Simulation summary

tetragonal BaSr₂Nb₃O₉ (P4/mmm, #123), +1.6% biaxial strain in the (110) plane
functional: r2SCAN
volume: 13.6 Å³/atom

γ-nickel orthosilicate, no spin
functional: PBEsol
volume: 9.1 Å³/atom
experiment: Ni2SiO4 (Fd-3m): volume = 9.30 Å³/atom (296 K, diffraction)